Simulation summary

[PET-MAD-S 1.6 (machine-learned potential)] Ba2LaNbO6 in C2/m, no. 12: cell volume per atom = 16 Å^3/atom [experiment: volume = 15.61 Å³/atom (300 K, diffraction)]